Simulation summary

DD-PBE0 predicts that CdBa₂H₆ (No. 164) has a calculated band-gap energy of 2.66 eV. SOGGA11 gives NbAs (niobium arsenide) (No. 109) ((100) plane strained biaxially by -1.2%) (remark: without LO-TO splitting) a highest Γ-point phonon frequency of 260 cm-1. In the lab, unstrained NbAs (non-centrosymmetric body-centred tetragonal (NbAs type), I41md) shows a highest zone-centre phonon of 268.2 cm⁻¹ (single crystal, 300 K, polarized micro-Raman). HSE gives NiAu4 (I4/m) (remark: doubtful: the average over energy may be far from the value at the Fermi level itself, and can even change the other way) a density of states within about 0.4 eV of the Fermi energy of 0.381 states/eV per atom. WC predicts that ZnSiN2 (I-42d) has a hole effective mass m_h* harmonically averaged over directions of 1.162 mₑ. r²SCAN gives Zn₄AuTi (No. 191) (using the ZrAuZn₄ cell parameters) a density of states within about 0.2 eV of the Fermi energy of 0.509 states/eV per atom, a directionally averaged bare plasma frequency of 4.772 eV, a free-carrier plasma energy in the ab plane of 4.256 eV, an intraband plasma frequency ω_p (E ∥ c) of 5.665 eV, a mean ρ_0 × λ over crystal directions of 11.99 10⁻¹⁶ Ω m² and a basal-plane resistivity scaling figure of merit (ρ_0λ) of 13.93 10⁻¹⁶ Ω m². PBEsol+DMFT gives ZnRh₃Ca₂ (No. 166) a largest screened d-shell local moment in the paramagnetic phase of 0.111 μB, a maximum short-time (τ = 0) d-shell moment of 1.086 μB and a mass enhancement m*/m of 1.210. SevenNet-l3i5+D3(BJ) (machine-learned potential) predicts that CdMg₂TeO₆ (No. 146) has a cell volume per atom of 11.6 Å³/atom. r2SCAN+rVV10+SOC gives SrCs₂F₄ (No. 139) ((001) plane strained biaxially by +0.5%) an E_strained − E_unstrained of 0.285 meV/atom and an average in-plane stress (tensile positive) of 0.389 GPa. PET-MAD-S 1.6 (machine-learned potential) gives LuTaS4 (C2/c) (+1.5% uniaxial strain along [001], other dimensions held) an E_strained − E_unstrained of 2.358 meV/atom and a uniaxial stress (+ tensile, − compressive) of 2.373 GPa. HSE predicts that Cd₄SSe₃ (No. 121) has a calculated min. direct gap of 1.615 eV. r²SCAN predicts that NiTe (Cmcm) has a cell volume per atom of 19.5 Å³/atom. In the lab, NiTe (P63/mmc) shows a volume of 18.15 Å³/atom (diffraction). WC gives AlK₂F₆ (No. 164) (remark: without LO-TO splitting) a highest Γ-point phonon frequency of 570 cm-1. HISS predicts that Y₄BNS₂ (No. 10) has a density of states within about 0.2 eV of the Fermi energy of 0.139 states/eV per atom. PET-OMat-S (machine-learned potential) gives Hg2SSe (I-42d) an arithmetic mean of the Voigt and Reuss shear moduli of 15.57 GPa, a Young's modulus E in the Hill approximation of 41.82 GPa, an elastic stiffness c11 of 55.35 GPa, an elastic stiffness c12 of 38.73 GPa, an elastic stiffness c13 of 38.74 GPa and an elastic stiffness c33 of 55.74 GPa. r2SCAN+rVV10 gives PtSn₂S₃Se₃ (No. 8) a hole effective mass m_h* harmonically averaged over directions of 0.647 mₑ. vdW-DF-cx gives Be₂HgCd₂Se₅ (No. 160) (remark: doubtful: it includes the strain energy of another functional's geometry) a ΔH_f of -0.45 eV atom⁻¹.